Formula  Symmetry  Case  Functional  Computed minimum vertical band gap [eV]  expt.
zinc telluride (ZnTe)  -  +1% equibiaxial strain in (001)  HSE06@PBE  1.818  unstrained ZnTe (zinc blende, F-43m): band gap = 2.25 eV
WZ aluminum arsenide  -  -  HSE06  2.522  AlAs (F-43m): smallest direct gap = 3.13 eV (Γ point)
cinnabar-type mercury telluride  -  (0001) biaxial strain, ε_∥ = +1%, ε_⊥ = 0  r2SCAN  1.215  unstrained HgTe (F-43m): band gap = 0 eV (a semimetal, at an unstated temperature)
ordered BaHf0.5Zr0.5O3  #225  at the lattice parameters of Ba2ZrTiO6  HSE06  5.077  -
AlB3N4  #25  -  HSEsol  4.237  -
TiSi6C7  R3m  -0.75% biaxial strain in the (0001) plane  GFN1-xTB (tight binding)  0.800  -
ordered PbZr0.5Ti0.5O3  #99  -2% equibiaxial strain in (001)  HSE06  3.898  -
MgCdZnO3  #156  -2% equibiaxial strain in (0001)  LDA (VWN)  1.092  -